Crystal; Space group; Case; observed; Theory; Remark; Result
WPt; P4/mmm; -; -; PET-MAD-S 1.6 (machine-learned potential); -; V/N 15.3 Å^3/atom
ordered Ga₀.₇₅In₀.₁₂₅Al₀.₁₂₅N; P-42m; (001) biaxial strain, ε = -0.5%; -; HSE06@PBE; -; computed energy band gap 2.79 eV
Br4 Na1 Sb1; -; two-dimensional (2D) nanosheet; -; DFT (PBEsol); -; computed energy band gap 1.97 eV
ordered Si₀.₅Ge₀.₅; P-3m1; -; Si0.5Ge0.5 (alloy, amorphous): optical gap 1.45 eV (film, hydrogenated a-Si,Ge:H, about 50 at.% Ge, glow discharge, Tauc plot); revPBE; -; computed energy band gap 0.16 eV
GaC; P63/mmc; on the lattice of NbC; -; BLYP; -; "density of states within about 0.2 eV of the Fermi energy 0.486 states/eV per atom; ⟨v_F⟩ 5.911 10⁵ m/s"
Al2 Co2 Ti1; I4mm; uniaxial strain ε = -2% along [100]; -; DFT (PBEsol); -; "density of states within about 0.2 eV of the Fermi energy 0.708 states/eV per atom; strain energy per atom 3.337 meV per atom; σ (uniaxial, tension positive) -4.180 GPa"
Ga5Al3N8; Cm; Cm order with 58% unlike pairs; -; DFT (PBEsol); -; V/N 11.0 Å^3/atom
ordered In₀.₅GaAl₀.₅O₃; Cm; uniaxial strain ε = +1% along [010]; -; DFT-LDA; -; computed minimum vertical band gap 2.164 eV
LaBiScAlO6; I-4; -; -; DFT (PBEsol); -; electron effective mass m* 0.37 mₑ
InBSF4; F-43m; on the lattice of InBSeF4; -; DFT (PBEsol); doubtful; density of states within about 0.2 eV of the Fermi energy 0.101 states/eV per atom
B1 Cl1 N2 Sn1; I-4m2; -; -; vdW-DF-cx; -; electron effective mass m* 0.21 mₑ
Au1 Pb4 Rh1; I422; -; -; DFT (PBEsol); -; density of states within about 0.2 eV of the Fermi energy 0.512 states/eV per atom
As1 Ga1 In2 Sb2; Imm2; (010) biaxial strain, ε = +3.6%; -; r2SCAN meta-GGA; -; "distance from In to its farthest first-shell neighbor 2.867 Å; out-of-plane strain normal to (010) -1.903 %"
ordered NiS₀.₅Se₀.₅; R-3m; -; -; TPSS; -; V/N 14.1 Å^3/atom
cobalt metal (Co); Fm-3m; uniaxial strain ε = -1.5% along [110]; Co (cubic close-packed (fcc), nanocrystalline, Fm-3m): ordered moment 1.8 μB (film, 21.6 nm, for Co, 300 K, SQUID magnetometry); DFT (PBEsol); -; "density of states within about 0.2 eV of the Fermi energy 1.137 states/eV per atom; ⟨v_F⟩ 3.735 10⁵ m/s; DOS spin polarization near E_F -73.56 %; maximum site-projected spin moment 1.608 Bohr magnetons; strain energy per atom 2.709 meV per atom; σ (uniaxial, tension positive) -5.398 GPa"
InGaSc2N4; P3m1; P3m1 order with 20% unlike pairs; -; DFT (PBEsol); -; V/N 13.7 Å^3/atom